MgBi<sub>2</sub>O<sub>4</sub> [No. 12], at 4.5 GPa / SevenNet-l3i5 (machine-learned potential) / volume per atom 13.6 Å3/atom
silicon monotelluride [No. 186] / DFT-r2SCAN / density of states within about 0.2 eV of the Fermi energy 0.381 states/eV per atom / average Fermi velocity 3.196 10⁵ m/s
B<sub>6</sub>As<sub>5</sub>Sb [No. 6] / DFT-r2SCAN / lattice parameter along the a axis 5.968 Å / b lattice parameter 3.441 Å / lattice constant c 8.431 Å / ρ 5.382 g cm⁻³ / ⟨d<sub>NN</sub>⟩ 2.079 Å / interaxial angle β in the conventional cell 90.03 degrees
NbVO<sub>4</sub> [No. 31] / DFT-PBEsol / formation energy -2.46 eV/atom
Mn<sub>3</sub>Ga [No. 194], at 2 GPa / rSCAN (remark: not the ground state) / density of states within about 0.2 eV of the Fermi energy 0.865 states/eV per atom / spin polarization ratio near the Fermi energy -14.11 % / maximum site-projected spin moment 1.962 μ_B [lab value: Mn3Ga (I4/mmm) at ambient pressure: ordered moment 2 μB (powder, for Mn, neutron diffraction)]
MgCdSe2 [Amm2], on the lattice of MgCdTe2 / DFT-PBEsol / average electron effective mass 0.17 m0
CuZnAlSe<sub>3</sub> [No. 8] / AM05 / formation energy -0.54 eV/atom
Ge<sub>3</sub>S<sub>2</sub>Te<sub>4</sub> [No. 156], at 2 GPa / rev-vdW-DF2 / volume per atom 23.7 Å3/atom
B<sub>3</sub>Al<sub>4</sub>As<sub>6</sub>Sb [No. 44] / DFT-HSE06 / calculated minimum direct energy gap 0.625 eV
TaMoAuAl<sub>5</sub> [No. 25] / vdW-DF-cx / calculated band gap 0.00 eV
In2Ga3P4As [Cm], at 2 GPa / evGW@r2SCAN / calculated band gap 2.07 eV
Rh<sub>5</sub>Al<sub>3</sub> [No. 65] / PET-MAD-S 1.6 (machine-learned potential) (remark: without LO-TO splitting) / ω<sub>max</sub>(Γ) 385 1/cm